HSE06 gives a slab model of the (100) surface of Ga2HfY2 (≈14-Å-thick layer with the outermost Ga substituted by Al, indices in the ordered crystal's lattice basis) a mean density of states in a window of roughly ±0.2 eV centred on E_F of 0.813 states/eV per atom. r2SCAN+rVV10 gives W6NbCN6 (space group P3m1, #156) a formation energy of -0.43 eV per atom. HSE06 predicts that a bismuth dopant on a titanium site (BiTi) (8-fold site) in Ti5Si3 (space group P63/mcm, #193) (1 out of 30) has an energy of substitution of 4.92 eV. rVV10 predicts that an aluminum dopant on a palladium site (AlPd) in Nb2PdS4Se2 (space group C2/m, #12) (1 out of 5) has an energy of substitution of -0.57 eV. LDA predicts that the (10-11) Al2CuAg2 surface (space group R-3m, #166) (9.9 Å thick film) has a mean density of states in a window of roughly ±0.2 eV centred on E_F of 0.324 states/eV per atom. PBEsol gives the (111) surface of Ba2MgH6 (space group Fm-3m) (18.4 Å film) a surface energy per unit area of 0.32 J/m². GAM predicts that a neutral silver vacancy (VAg) in Cu5AgP (space group P4/mmm, #123) (28-atom supercell, referenced to the pure elements) (remark: doubtful: it includes the strain energy of another functional's geometry) has a ΔE_f of 1.24 eV. r2SCAN+D3(BJ) predicts that ZrBaO3 (space group R-3c, #167) has a volume per atom of 14.7 Å³/atom. Measurements on ZrBaO3 (Pm-3m) find a volume of 14.73 Å³/atom (diffraction).